Calculated properties

compound; space group; case; lab value; theory; remark; result
delta1-molybdenum mononitride; -; -; -; WC; -; "density of states N(E) averaged over approximately EF ± 0.2 eV 0.545 states/eV per atom; mean magnitude of the group velocity on the Fermi surface 6.253 10⁵ m/s"
TaW2Mo; Immm; -; -; DFT-HSE06; -; E_f -0.13 eV per atom
HfZr5Ga3N3; Cm; -; -; DFT-r2SCAN; -; "density of states N(E) averaged over approximately EF ± 0.4 eV 0.363 states/eV per atom; highest Gamma-point phonon wavenumber of the calculated cell 526.5 1/cm; alloy formation enthalpy from the R3m parent compounds Hf₂GaN and Zr₂GaN 0.864 meV atom⁻¹"
Ca₂Cl₃O₂; C2/m; -3% strain along [100], no Poisson relaxation; -; MN15-L; -; density of states N(E) averaged over approximately EF ± 0.2 eV 0.572 states/eV per atom
6H-SiC; P63mc; +2.4% biaxial strain in the (0001) plane; unstrained SiC (6H, P63mc): thermal conductivity 4.9 W/(cm K) (300 K), thermal conductivity 4.9 W/(cm K) (in the basal plane, 298 K), thermal conductivity 273 W/(m K) (single crystal, along c, 300 K, semi-insulating); DFT-r2SCAN; -; "wavenumber of the lowest-lying optical phonon at the Brillouin zone centre (negative if imaginary) 146.8 1/cm; mean κ_lat (T = 300 K) 243.2 W/mK; κ_lat ⊥ c at 300 K 271.2 W/mK; lattice thermal conductivity κL along c at 300 K 186.9 W/mK; mean phonon thermal conductivity κph at 300 K, excluding phonon-isotope scattering 267.6 W/mK"
InNiSi₂Y; I-4m2; -; -; DFT-HSE06; -; calculated band gap Eg 0.00 eV
ZnIn2Te2Se2; C2; -; -; DFT-r2SCAN; -; V/N 31.0 Å³ per atom
HfIn; P2₁/m; -; -; DFT-PBEsol; doubtful: it relaxed to a cell whose proportions differ from the given one's by over 8%; V/N 21.1 Å³ per atom
AlInN₂; R3m; +0.8% equibiaxial strain in (10-10); -; DFT-r2SCAN; -; "strain energy 1.680 meV atom⁻¹; average in-plane stress (tensile positive) 2.623 GPa"
Mn2CoGe; F-43m; +1.5% uniaxial strain along [001], other dimensions held; unstrained Mn2CoGe (F-43m): saturation moment per atom 0.7475 μB (polycrystal, 5 K, SQUID); DFT-PBEsol; doubtful; magnetization M 0.75 μ_B/atom
Cs2AuCl; Cmcm; -; -; DFT-PBEsol; -; V/N 40.0 Å³ per atom
BrHORb₂; P2₁/m; under uniaxial strain of +0.5% in the [001] direction; -; DFT-r2SCAN; -; "wavenumber of the lowest-lying optical phonon at the Brillouin zone centre (negative if imaginary) 36.67 1/cm; one-third of the trace of the high-frequency dielectric tensor 2.411; direction-averaged n(0) 1.553"